## tetragonal Nb8Mo (space group I4/mmm, no. 139)
GGA-PBEsol results
compression modulus: 190 GPa

## Na2LiCoH6 (space group P-3m1)
r²SCAN results
E_form: -0.35 eV per atom

## rhombohedral TiW (space group R3, no. 146), neutral O interstitial defect, 32-atom host supercell
HSE results
remark: doubtful: the average over energy may be far from the value at the Fermi level itself, and can even change the other way
D(E) averaged from about 0.4 eV below to about 0.4 eV above E_F: 0.640 states/eV per atom

## hexagonal RhCo7 (space group P-6m2, no. 187), Al incorporated on the Co sublattice (site 1 of 3), 1/21 substitution
GGA-PBEsol results
D(E) averaged from about 0.4 eV below to about 0.4 eV above E_F: 1.113 states/eV per atom
spin polarisation in the vicinity of the Fermi level: -28.56 %
total spin magnetic moment of the cell: 32.3 μB
largest on-site spin moment: 1.675 μB

## orthorhombic HgSe (space group Pnma, no. 62)
r2SCAN+D3(BJ) results
V/N: 27.4 Å3/atom
lab value: HgSe (F-43m): volume 28.07 Å³/atom (diffraction)

## Sr2PbO4-type Cd2SnO4, P incorporated on the O sublattice (5-fold site), 1/16 substitution
optB86b-vdW results
remark: doubtful
total spin magnetic moment of the cell: 0.499 μB
largest on-site spin moment: 0.110 μB

## hexagonal Bi2Si3O9 (space group P6_3/m, no. 176)
mBJ results
calculated max. energy gap near E_F: 4.858 eV
calculated energy separation between the highest filled and lowest empty states: 4.858 eV

## tetragonal Y2Au2Sn (space group P4_2/mnm, no. 136)
r²SCAN results
lattice parameter a: 7.881 Å
lattice parameter c: 7.517 Å

## tetragonal HgGeSb2 (space group I-42d, no. 122)
GGA-PBEsol results
D(E) averaged from about 0.4 eV below to about 0.4 eV above E_F: 0.142 states/eV per atom

## (1 1 0) tetragonal BaGeP2 surface (space group I-42d, no. 122), film 20.3 angstroms in thickness
HSE results
⟨d_NN⟩: 2.521 Å
height difference between the highest and lowest nuclei in the film: 19.02 Å
shortest interatomic distance: 2.168 Å

## trigonal CaFeTeO6 (space group P312, no. 149), neutral Ca self-interstitial, 27-atom host supercell
r²SCAN results
maximum atomic displacement in the host lattice: 0.280 Å

## cubic La3CSb (space group Pm-3m, no. 221), Sr incorporated on the La sublattice, 1/24 substitution
HISS results
D(E) averaged from about 0.4 eV below to about 0.4 eV above E_F: 0.541 states/eV per atom

## monoclinic Sn2Sb2Te5 (space group Cm, no. 8), neutral Sb vacancy (site 2 of 2), 36-atom host supercell
GGA-PBEsol results
average outward displacement of the defect's nearest neighbors: 0.054 Å
maximum atomic displacement in the host lattice: 0.507 Å

## triclinic ZnAg5Nb2S8 (space group P1, no. 1), near configuration
PET-OMat-S+D3(BJ) (machine-learned potential) results
pair interaction energy (negative = attractive): 0.591 eV

## rhombohedral HfTeHI (space group R3m, no. 160), neutral I vacancy, 28-atom host supercell
DFT-LDA results
remark: doubtful
total spin magnetic moment of the cell: 0.000 μB
largest on-site spin moment: 0.000 μB

## Sc3TiN4 (space group Cmmm), neutral Ti-on-Sc antisite (site 1 of 2), 32-atom cell, from the pure elements
DFT-LDA results
remark: doubtful: it includes the strain energy of another functional's geometry
defect formation enthalpy ΔH_f: 0.87 eV

## (0 1 0) orthorhombic Zr2ZnAl surface (space group Amm2, no. 38), film 10.1 angstroms in thickness
GGA-PBEsol results
D(E) averaged from about 0.2 eV below to about 0.2 eV above E_F: 1.138 states/eV per atom

## orthorhombic SrYAgSTe2 (space group Cmcm, no. 63)
GGA-PBEsol results
E_form: -1.37 eV per atom

## (1 0 1) tetragonal MoRu3Al2 surface (space group P4/mmm, no. 123), film 8.5 angstroms in thickness
HISS results
D(E) averaged from about 0.2 eV below to about 0.2 eV above E_F: 0.467 states/eV per atom

## hexagonal La3NiIn3Ge2 (space group P-62m, no. 189)
GGA-PBEsol results
V/N: 23.5 Å3/atom

## PtGe2 (space group Pnnm)
GGA-PBEsol results
D(E) averaged from about 0.4 eV below to about 0.4 eV above E_F: 0.377 states/eV per atom

## ScPtIn2 (space group Cmcm), (001) surface, 15.1 Å film
r²SCAN results
surface formation energy: 1.28 J/m^2

## (1 0 0) tetragonal PdAuAgIn surface (space group I-4m2, no. 119), film 4.2 angstroms in thickness
HSE results
work function: 4.37 eV

## graphite (C) (space group P6_3/mmc, no. 194), substitutional Be dopant (site 1 of 2), 1/48 substitution
MS0 results
remark: doubtful: it includes the strain energy of another functional's geometry
energy of substitution: 4.81 eV

## orthorhombic Sr2Ga6Al7Si (space group Immm, no. 71), near configuration
GGA-PBEsol results
D(E) averaged from about 0.4 eV below to about 0.4 eV above E_F: 0.309 states/eV per atom
pair interaction energy (negative = attractive): 0.201 eV

## trigonal Pt4CuAg3Bi8 (space group P-3m1, no. 164)
SOGGA results
V/N: 23.0 Å3/atom

## monoclinic V3Nb2Cr2 (space group C2/m, no. 12)
r²SCAN results
E_form: 0.13 eV per atom

## (1 0 0) orthorhombic Pb2CdSeTe2 surface (space group Imm2, no. 44), film 8.7 angstroms in thickness
HSE results
calculated lowest direct band-gap energy E_dir: 1.596 eV

## (0 0 1) orthorhombic BaPd4B surface (space group Pnma, no. 62), film 17.9 angstroms in thickness
r2SCAN+SOC results
work function: 2.86 eV

## monoclinic NbW4Mo (space group C2/m, no. 12)
r²SCAN results
lattice parameter a: 9.524 Å
b: 4.515 Å
lattice parameter c: 5.496 Å

## orthorhombic In5PAs2Sb2 (space group Imm2, no. 44), Al incorporated on the In sublattice (next to 2 P and 2 Sb), with 20% aluminum
HSE results
calculated max. energy gap near E_F: 0.636 eV
calculated energy separation between the highest filled and lowest empty states: 0.636 eV

## (1 0 0) monoclinic TaW5 surface (space group C2/m, no. 12), film 9.5 angstroms in thickness
EAM (force field) results
surface formation energy: 2.94 J/m^2